First-principles data

orthorhombic Au4RbKCs2Se4 (space group Imm2), ε_[100] = -1%, uniaxial; HSE; calculated direct gap Eg,dir: 2.884 eV
rhombohedral AlRh2Ba2 (space group R-3m); SevenNet-0 (machine-learned potential); mean atomic volume: 34.8 A^3/atom
tetragonal AgK2CsO2 (space group I4/mmm); HSE12s; mean atomic volume: 24.0 A^3/atom
MgZr2Ti (space group P4/mmm); EAM (force field); Voigt–Reuss–Hill shear modulus: 32.83 GPa; VRH-averaged elastic modulus E: 88.93 GPa; elastic modulus C11: 167.6 GPa; elastic modulus C12: 54.19 GPa; elastic modulus C13: 87.32 GPa; elastic modulus C33: 124.6 GPa
Heusler AlRu2Nb, ε_[111] = +1.5%, uniaxial; AM05; mean atomic volume: 14.5 A^3/atom [expt.: unstrained AlRu2Nb (Fm-3m): volume 14.43 Å³/atom (diffraction)]
tetragonal Ni2MoVZr2Hf2 (space group I4mm); r²SCAN; electronic density of states near the Fermi level (within about 0.4 eV): 0.818 states/eV per atom; near-EF spin polarization: -13.34 %; highest zone-center phonon frequency of the computed cell: 222.3 cm-1; maximum atom-resolved spin moment: 2.318 μ_B; energy relative to the composition-weighted average of HfZrMoNi and HfZrVNi in their P4mm forms: -18.53 meV/atom
Y3Au2Ga (space group P4/mmm); MACE-MPA-0 (machine-learned potential) (remark: without LO-TO splitting); highest phonon wavenumber at q = 0 (without LO–TO splitting): 144 cm-1
hexagonal WN (space group P-6m2), (10-10) biaxial strain, ε = +1%; r2SCAN+SOC; calculated Eg: 0.00 eV
orthorhombic ordered Si0.5Sn0.5 (space group Fmmm), (010) biaxial strain, ε = -0.8%; r²SCAN; unit-cell parameter a: 4.128 Å; unit-cell edge length b: 10.03 Å; c-axis length: 10.91 Å; crystal density: 4.321 g/cm^3; average nearest-neighbor distance: 2.514 Å; shortest Si–neighbor distance in the first coordination shell: 2.409 Å
rhombohedral In2Cu3Sc2 (space group R-3m); optB88-vdW; electronic density of states near the Fermi level (within about 0.2 eV): 0.634 states/eV per atom
triclinic ZnPSe2S (space group P-1); r2SCAN+D3(BJ) (remark: without LO-TO splitting); highest phonon wavenumber at q = 0 (without LO–TO splitting): 553 cm-1
tetragonal ordered AuIn0.5Al1.5 (space group P-4m2); MS2; electronic density of states near the Fermi level (within about 0.2 eV): 0.288 states/eV per atom
monoclinic AuAg2Ta3 (space group C2/m); r²SCAN; longitudinal wave velocity of the polycrystalline aggregate: 4.212 km s⁻¹; polycrystalline transverse sound velocity: 2.063 km s⁻¹; Debye characteristic temperature from elastic data: 266.9 K
trigonal Ga3InP2Sb2 (space group P3m1); WC (remark: doubtful: it includes the strain energy of another functional's geometry); E_form: -0.16 eV/atom
tetragonal ZrCdK2O4 (space group I-4); DFT-LDA; mean atomic volume: 17.5 A^3/atom
1T-TiTe2; HSE06+D3(BJ) (remark: without LO-TO splitting); highest phonon wavenumber at q = 0 (without LO–TO splitting): 315 cm-1